Computed values

Task: estimate the PBE+D3(BJ) result for AlB5N6 in R32, rhombohedral (-0.8% axial strain in the [11-20] direction).
Answer: average volume per atom 9 A^3/atom

Q: What does DFT-PBEsol give for Al3TaHfC4 in P-6m2, hexagonal (-0.8% axial strain in the [1-100] direction)?
A: The average volume per atom is 11 A^3/atom.

Task: estimate the DFT-PBE result for LiFeSnO4 in I-4m2.
Answer: average volume per atom 12 A^3/atom

Task: estimate the PBE+D3(BJ) result for Mo2WS6 in Cm, monoclinic ((001) plane strained biaxially by -1.5%).
Answer: average volume per atom 17 A^3/atom

Task: estimate the DFT-PBEsol result for NaBiS2 in P4/mmm.
Answer: average volume per atom 22 A^3/atom

Task: estimate the DFT-r2SCAN result for VCu2LaBa2O8 in P4/mmm, tetragonal.
Answer: average volume per atom 13 A^3/atom

Task: estimate the CHGNet 0.3.0 (machine-learned potential) result for zirconium dioxide in P42/nmc, tetragonal.
Answer: average volume per atom 12 A^3/atom
Experiment gives it a volume of 11.16 Å³/atom (diffraction).

Task: estimate the DFT-r2SCAN result for CuAg in P4/mmm, tetragonal (+3% axial strain in the [001] direction).
Answer: average volume per atom 15 A^3/atom

Task: estimate the DFT-PBEsol result for Ta2VTi2C5 in R-3m, rhombohedral ((0001) plane strained biaxially by +1.5%).
Answer: average volume per atom 10 A^3/atom

Q: What does PET-MAD-S 1.6 (machine-learned potential) give for ordered Mg0.25Zn0.75O in P3m1, trigonal?
A: The average volume per atom is 12 A^3/atom.

Q: What does DFT-PBEsol give for GaB12C2 in R-3m, rhombohedral (-1.2% axial strain in the [0001] direction)?
A: The average volume per atom is 8 A^3/atom.

Task: estimate the DFT-PBEsol result for ordered InP0.75As0.25 in R-3m, rhombohedral ((10-10) plane strained biaxially by -2.4%).
Answer: average volume per atom 20 A^3/atom

Task: estimate the DFT-PBEsol result for beta-LiPb in Pm-3m.
Answer: average volume per atom 22 A^3/atom
When it is measured, the volume is 21.84 Å³/atom (diffraction).

Q: What does DFT-r2SCAN give for CaZn2O3 in P3m1?
A: The average volume per atom is 14 A^3/atom.

Task: estimate the DFT-PBEsol result for Sn2ZrTiO6 in R3m.
Answer: average volume per atom 13 A^3/atom

Task: estimate the PET-OMat-S (machine-learned potential) result for indium(III) antimonide.
Answer: average volume per atom 36 A^3/atom
Experiment gives it a volume of 33.98 Å³/atom (diffraction).